First-principles data

formula  symmetry  system  method  remark  result  experiment
PtCu3  Pm-3m, No. 221  uniaxial [110] strain of -1.5%  r2SCAN+SOC  -  calculated band gap 0.00 eV  unstrained PtCu3 (ordered L1_2, Pm-3m): band gap 0 eV (metallic, no gap)
NaMgAsI6  P312, No. 149  -  DFT-PBEsol  doubtful  mean electron effective mass 0.68 m_e  -
ZrTeS4  P2/m  -  rev-vdW-DF2  -  calculated band gap 0.99 eV  -
CoCu2Al4  C2/m, No. 12  (001) in-plane biaxial strain of +2%  EAM (force field)  doubtful: it relaxed to a cell whose proportions differ from the given one's by over 8%  energy relative to the unstrained cell 4.322 meV/atom; mean in-plane stress, positive in tension 2.319 GPa  -
AlAsO4  C2221, No. 20  (001) in-plane biaxial strain of -2%  DFT-HSE06  -  longest distance from O to its first shell of neighbours 1.746 Å  -
Ag2CO3  P21/m, No. 11  [001] axis strained by +2%, remaining dimensions unchanged  GW (G0W0@HSE06)  -  calculated band gap 2.92 eV  unstrained Ag2CO3 (monoclinic, P21/m): band gap 2.5 eV
VMoAlGe3  Cm  on the lattice of VMoSiGe3  DFT (LDA)  -  density of states within about 0.4 eV of the Fermi level 0.519 states/eV per atom  -
W2S2SeTe  P3m1, No. 156  ε_biax = -3% in the (0001) plane, all other strains zero  PBE0@PBE  -  calculated smallest direct gap 2.527 eV  -
Mn2Fe3Pd2Ni3  P4/mmm, No. 123  same cell size and shape as Mn2Fe3Co2Ni3  DFT-HSE06  -  calculated band gap 0.00 eV  -
In2NBi  P4/nmm  -  SevenNet-l3i5 (machine-learned potential)  without LO-TO splitting  highest zone-center phonon frequency 329 cm-1  -
C14H14N4O4  P-1  -  r2SCAN+D3(BJ)  -  lattice constant a 4.624 Å; lattice constant c 8.868 Å; density 1.526 g/cm³; mean distance to the nearest neighbour 1.135 Å; longest distance from O to its first shell of neighbours 1.221 Å  -
Ca2Al2Se5  P-3m1, No. 164  -  PET-MAD-S 1.6+D3(BJ) (machine-learned potential)  -  bulk modulus 39 GPa  -
TiCo2Si6  P-3m1, No. 164  -  DFT-r2SCAN  -  density of states within about 0.2 eV of the Fermi level 0.337 states/eV per atom  -
VAu  Pm-3m, No. 221  -  WC  -  net magnetic moment 1.18 μB/atom  -
Ta4Co3Ir3Al6  Fmm2, No. 42  Fmm2 configuration, 75% heteroatomic pairs  DFT-r2SCAN  -  formation energy -0.38 eV/atom  -
Ti8Ir  I4/mmm, No. 139  under an applied pressure of 8 GPa  MS0  -  density of states within about 0.2 eV of the Fermi level 1.580 states/eV per atom  -
CsHBr2  I4/mcm  +1.5% shear strain between [110] and [001]  DFT-r2SCAN  -  calculated band gap 5.25 eV  -
Ti2Ag  Cmmm, No. 65  -  DFT (LDA)  doubtful: it includes the strain energy of another functional's geometry  energy relative to the I4/mmm order 146.3 meV/atom  -
Be2ZnHg5S8  C2  -  DFT-HSE06  -  volume 21.6 Å³/atom  -
C4Cl3CoO4Pb  R3, No. 146  -  r2SCAN+D3(BJ)  -  calculated smallest direct gap 2.163 eV  -
RbKNaP  P63mc, No. 186  -  DFT-HSE06  -  lattice constant a 5.251 Å; lattice constant c 10.88 Å; density 2.282 g/cm³; mean distance to the nearest neighbour 3.257 Å  -
Ca2Mg2SiGe  Cm, No. 8  -  MACE-MPA-0 (machine-learned potential)  -  volume 23.1 Å³/atom  -
Ag4CuIn3  P3m1, No. 156  (11-20) in-plane biaxial strain of +0.8%  DFT-r2SCAN  -  strain normal to the (11-20) plane -0.865 %  -
AgCuAuI2Br2  Aem2, No. 39  -  GFN1-xTB (tight binding)  doubtful: it relaxed to a cell whose proportions differ from the given one's by over 8%  bulk modulus 17 GPa  -
BiTe2Cl4  P-1  -  r2SCAN+D3(BJ)  -  formation energy -0.81 eV/atom  -
Nb3Mo5  P4/mmm, No. 123  -  RPA@r2SCAN  -  formation energy -0.13 eV/atom  -
InSbSSe2  P3m1, No. 156  uniaxial [11-20] strain of -0.5%  M05-2X  -  onset of strong absorption (10 per μm) 3.653 eV; reflectance at 589 nm 27.18 %; refractive index at 589 nm 3.178; extinction coefficient at 589 nm 0.000; refractive index at 193 nm 2.283; extinction coefficient at 193 nm 3.445  -
YBiC3N6  Cm, No. 8  -  DFT-r2SCAN  -  hole mass (harmonic mean over directions) 0.342 m_e; median energy of the optical transitions 5.801 eV  -
InAs  P63/mmc  -  HSE12s  -  volume 22.9 Å³/atom  InAs (F-43m): volume 27.79 Å³/atom (diffraction)
Cu4InGaAl2S8  Amm2, No. 38  uniaxial [100] strain of -2%  DFT-r2SCAN  -  hole mass (harmonic mean over directions) 0.590 m_e; energy relative to the unstrained cell 2.547 meV/atom; uniaxial stress, positive in tension -2.092 GPa  -
Sn7S3SeTe3  R3m  -  SevenNet-0 (machine-learned potential)  -  volume 29.1 Å³/atom  -
Sr2PtCu  P63/mmc, No. 194  -  r2SCAN+SOC  -  volume 32.1 Å³/atom  -